{"formula": "YV4Fe8", "sg": "I4/mmm", "xc": "r2SCAN meta-GGA", "cell volume per atom [Å^3/atom]": 13.6}
{"formula": "CeZnPO", "sg": "R-3m", "xc": "r²SCAN+rVV10", "magnetization M [μB/atom]": 0.00}
{"formula": "monoclinic chromium(III) carbodiimide", "sg": "C2/m, No. 12", "xc": "r2SCAN meta-GGA", "crystallographic density D_x [g/cm³]": 3.06, "energy above the convex hull of competing phases [meV/atom]": 76, "cohesion energy [eV atom⁻¹]": 5.57}
{"formula": "tetragonal VSiO4", "sg": "I41md, No. 109", "xc": "r²SCAN+U", "theoretical band gap E_g [eV]": 1.59}
{"formula": "InS", "sg": "C2/m", "xc": "DFT (PBE)", "cell volume per atom [Å^3/atom]": 28.2, "experiment": "InS (Pnnm): volume 23.29 Å³/atom (diffraction)"}
{"formula": "orthorhombic Mn2Fe4As3", "sg": "Amm2, No. 38", "xc": "DFT (PBE)", "largest atomic magnetic moment [μB]": 3.02, "net magnetization [T]": 1.16, "magnitude of the spin polarisation of the Fermi-level density of states [%]": 68, "magnetic energy difference ΔE = E_other − E_FM (lowest-energy other order) [meV per magnetic atom]": 46}
{"formula": "orthorhombic ZrCoAl2", "sg": "Cmcm, No. 63", "xc": "r2SCAN meta-GGA", "magnetization M [μB/atom]": 0.00}
{"formula": "antifluorite dipotassium telluride", "xc": "HSE06 hybrid DFT", "formation energy per atom [eV atom⁻¹]": -1.15}
{"formula": "monoclinic BaCuFeSe3", "sg": "C2/m, No. 12", "xc": "r2SCAN meta-GGA", "largest atomic magnetic moment [μB]": 3.34, "net magnetization [T]": 0.00, "magnetic energy difference ΔE = E_other − E_FM (lowest-energy other order) [meV per magnetic atom]": -193}
{"formula": "NaFe5O8", "sg": "R-3m", "xc": "r²SCAN+U", "formation energy per atom [eV atom⁻¹]": -1.70}
{"formula": "Ca2MgNi7B2", "sg": "R3m", "xc": "r2SCAN meta-GGA", "cell volume per atom [Å^3/atom]": 12.7}
{"formula": "tetragonal Mn2RhIr", "sg": "P4/mmm, No. 123", "xc": "DFT (PBE)", "crystallographic density D_x [g/cm³]": 12.58, "energy above the convex hull of competing phases [meV/atom]": 1, "cohesion energy [eV atom⁻¹]": 5.50, "N(E_F) [per eV per atom]": 0.52}
{"formula": "triclinic VOICl6", "sg": "P-1, No. 2", "xc": "r²SCAN+D4", "formation energy per atom [eV atom⁻¹]": -1.04}
{"formula": "hexagonal UTa4N5", "sg": "P63/mmc, No. 194", "xc": "r2SCAN meta-GGA", "formation energy per atom [eV atom⁻¹]": -1.33}
{"formula": "tetragonal Sr2GaTcO6", "sg": "P4/mmm, No. 123", "xc": "r2SCAN meta-GGA", "magnetization M [μB/atom]": 0.20}
{"formula": "NaHS", "sg": "P21/m", "xc": "DFT (PBE)", "formation energy per atom [eV atom⁻¹]": -0.69, "experiment": "NaHS (R-3m): formation enthalpy -56.5 kcal/mol (298 K)"}